Crystal & Symmetry & System & Functional & Result & experiment \\
\hline
Zr$_2$OsPt & Cmcm & spin-unpolarized & DFT (r2SCAN) & theoretical band gap E$_g$ 0.0 eV & - \\
Fe3Pd & P4/mbm & - & DFT (r2SCAN) & mean atomic volume 13 Å³/atom & Fe3Pd (Pm-3m): volume = 13.91 Å³/atom (diffraction) \\
ordered Cs$_{0.5}$K$_{0.5}$Au & Fm-3m & - & r2SCAN+rVV10 & bulk modulus B$_0$ 18 GPa & - \\
AlCs$_2$Cl$_5$ & C2/m, no. 12 & - & r2SCAN+rVV10 & enthalpy of formation -2.1 eV per atom & - \\